Calculated properties

2H-gallium(III) phosphide / r2SCAN / a: 3.842 Å / cell parameter along the c axis: 6.337 Å / ρ: 4.128 g/cm³ / average nearest-neighbour interatomic distance: 2.358 Å / minimum atomic pair distance r_min: 2.358 Å; vs experiment: GaP (P63mc): a = 3.839, c = 6.34 Å (nanostructure, powder X-ray diffraction); GaP (cubic, F-43m): density = 4.1 g/cm³ (293 K)
SnSiO4 (No. 20), P_O (site 1 of 2), with 6.25% phosphorus / PBEsol / a: 7.394 Å / unit-cell edge length b: 7.409 Å / cell parameter along the c axis: 7.507 Å / average distance from the impurity site to its closest neighbour: 2.244 Å / ΔV_atom/V_atom: 5.255 %
MoTiC (No. 156) / PBE / a: 3.014 Å / cell parameter along the c axis: 4.822 Å / ρ: 6.819 g/cm³ / average nearest-neighbour interatomic distance: 2.119 Å / minimum atomic pair distance r_min: 2.115 Å
SnGeSiN4 (No. 11), Ce_Sn, 1 of 4 replaced / r2SCAN / a: 8.189 Å / unit-cell edge length b: 3.116 Å / cell parameter along the c axis: 8.213 Å / average bond length at the dopant site (4 nearest neighbors): 2.172 Å / ΔV_atom/V_atom: 2.271 %
CrNbC (No. 129) / PBEsol / a: 3.097 Å / cell parameter along the c axis: 7.088 Å / ρ: 7.666 g/cm³ / average nearest-neighbour interatomic distance: 2.021 Å / minimum atomic pair distance r_min: 1.941 Å
Ga3BP3Sb (Pmm2), N substituting for P (site 3 of 3), 1 in 12 / LDA / a: 3.830 Å / unit-cell edge length b: 3.736 Å / cell parameter along the c axis: 10.51 Å / average bond length at the dopant site (4 nearest neighbors): 1.772 Å / ΔV_atom/V_atom: -1.224 %
AgKCs2F6 (No. 225) / PBEsol / a: 9.166 Å; vs experiment: a = 9.175 Å (cubic)
AlGa3As3Sb (No. 8) / PBE / a: 7.172 Å / unit-cell edge length b: 4.151 Å / cell parameter along the c axis: 13.79 Å / ρ: 4.788 g/cm³ / average nearest-neighbour interatomic distance: 2.509 Å / mean As–neighbor distance (4 nearest neighbors): 2.514 Å
KLaMoO4 (P4/nmm) / PBEsol / a: 3.973 Å / cell parameter along the c axis: 12.86 Å
Co6NbTa (No. 123), Cu_Co (next to 8 Co and 4 Ta), with 4.17% copper / PBE / a: 3.652 Å / cell parameter along the c axis: 7.220 Å / average bond length at the dopant site (12 nearest neighbors): 2.593 Å / ΔV_atom/V_atom: 0.470 %
TiSiC2 (No. 156) / PBEsol / a: 3.174 Å / cell parameter along the c axis: 15.90 Å
Pt4Ti4Ge3Si (No. 38), Hf_Ti (site 2 of 3), 1 of 8 replaced / PBEsol / a: 4.190 Å / unit-cell edge length b: 8.384 Å / cell parameter along the c axis: 11.86 Å / average bond length at the dopant site (4 nearest neighbors): 2.605 Å / ΔV_atom/V_atom: 1.337 %
RuBiO3 (No. 161), Ge_Bi, 1 of 6 replaced / PBE / a: 5.729 Å / cell parameter along the c axis: 13.03 Å / average bond length at the dopant site (6 nearest neighbors): 2.264 Å / ΔV_atom/V_atom: -0.037 %
filled skutterudite LaOs4P12 (Im-3), As substituting for P, 1 in 24 / PBEsol / a: 8.092 Å / average bond length at the dopant site (4 nearest neighbors): 2.411 Å / ΔV_atom/V_atom: 0.752 %
Cu2BaSe2 (No. 139), As_Se, 1 of 10 replaced / r2SCAN / a: 4.059 Å / cell parameter along the c axis: 13.09 Å / average bond length at the dopant site (4 nearest neighbors): 2.409 Å / ΔV_atom/V_atom: 0.220 %
SnCdPAs (No. 160) / PBEsol / a: 4.240 Å / cell parameter along the c axis: 20.56 Å / ρ: 5.245 g/cm³ / average nearest-neighbour interatomic distance: 2.561 Å / minimum atomic pair distance r_min: 2.550 Å
GaInN2 (No. 156), Ge_Ga (site 2 of 3), 1 of 9 replaced / PBE / a: 3.398 Å / cell parameter along the c axis: 16.76 Å / average bond length at the dopant site (4 nearest neighbors): 1.953 Å / ΔV_atom/V_atom: 0.455 %
Al2GaInN4 (No. 8) / r2SCAN / a: 11.89 Å / unit-cell edge length b: 3.220 Å / cell parameter along the c axis: 11.23 Å
Au2NaCs (No. 123) / PBE / a: 3.923 Å / cell parameter along the c axis: 8.019 Å / ρ: 7.398 g/cm³ / average nearest-neighbour interatomic distance: 3.207 Å / minimum atomic pair distance r_min: 2.965 Å
GaInAsSb (No. 160) / LDA / a: 4.262 Å / cell parameter along the c axis: 21.07 Å / ρ: 5.729 g/cm³ / average nearest-neighbour interatomic distance: 2.580 Å / minimum atomic pair distance r_min: 2.556 Å
NiAl3 (Cmmm), Pd substituting for Ni, 12.5% Pd / PBEsol / a: 5.219 Å / unit-cell edge length b: 7.567 Å / cell parameter along the c axis: 2.843 Å / average bond length at the dopant site (12 nearest neighbors): 2.753 Å / ΔV_atom/V_atom: 0.993 %
MoNbTaP3 (No. 146), S_P, 1 of 12 replaced / PBEsol / a: 5.649 Å / cell parameter along the c axis: 9.783 Å / average bond length at the dopant site (6 nearest neighbors): 2.486 Å / ΔV_atom/V_atom: -0.149 %
RuTaN (No. 129) / PBE / a: 3.023 Å / cell parameter along the c axis: 7.981 Å
Al2Zn (No. 164), Ga_Al, -3% biaxial strain in the (0001) plane (cubic {111}), 12.5% Ga substitution / PBE / a: 2.741 Å / cell parameter along the c axis: 7.186 Å / average bond length at the dopant site (12 nearest neighbors): 2.817 Å / ΔV_atom/V_atom: 0.423 %